DFT results

Calculations on YCoIn5 [P4/mmm] with DFT-r2SCAN yield a computed E$_{gap}$ of 0.00 eV.
Calculations on Sr$_{2}$Sn [Pnma, No. 62] with HSEsol yield a computed E$_{gap}$ of 0.50 eV.
With DFT-HSE06, we obtain for Y2MgSe4 [Fd-3m] a computed E$_{gap}$ of 2.18 eV.
With DFT-HSE06, we obtain for spinel Ni$_{2}$GeO$_{4}$ a computed E$_{gap}$ of 3.94 eV.
Calculations on Ga$_{2}$Ge$_{2}$O$_{7}$ [P2$_{1}$/c, No. 14] with DD-r²SCANH with spin-orbit coupling yield a computed E$_{gap}$ of 6.10 eV.
Calculations on Ag$_{2}$CdBr$_{4}$ [Cmmm, No. 65] with DFT-HSE06 yield a computed E$_{gap}$ of 2.29 eV.
With r²SCAN+U, we obtain for Cs$_{2}$VF$_{5}$ [Pnma, No. 62] a computed E$_{gap}$ of 1.83 eV.
With DD-r²SCANH with spin-orbit coupling, we obtain for ZnWO4 [P2/c] a computed E$_{gap}$ of 5.04 eV.
With DFT-r2SCAN, we obtain for BaThN$_{2}$ [P6$_{3}$/mmc, No. 194] a computed E$_{gap}$ of 0.67 eV.
With DFT-r2SCAN, we obtain for Ti$_{5}$Si$_{2}$C$_{3}$ MAX phase a computed E$_{gap}$ of 0.00 eV.
With DFT-HSE06, we obtain for orthorhombic LaScO3 [Pnma] a computed E$_{gap}$ of 5.85 eV. Experiment gives it a band gap of 6.0 eV (onset of optical conductivity).
With DFT-HSE06, we obtain for zircon-type HfSiO$_{4}$ a computed E$_{gap}$ of 7.24 eV. In experiments on HfSiO4 (amorphous), the band gap is 6.0 eV.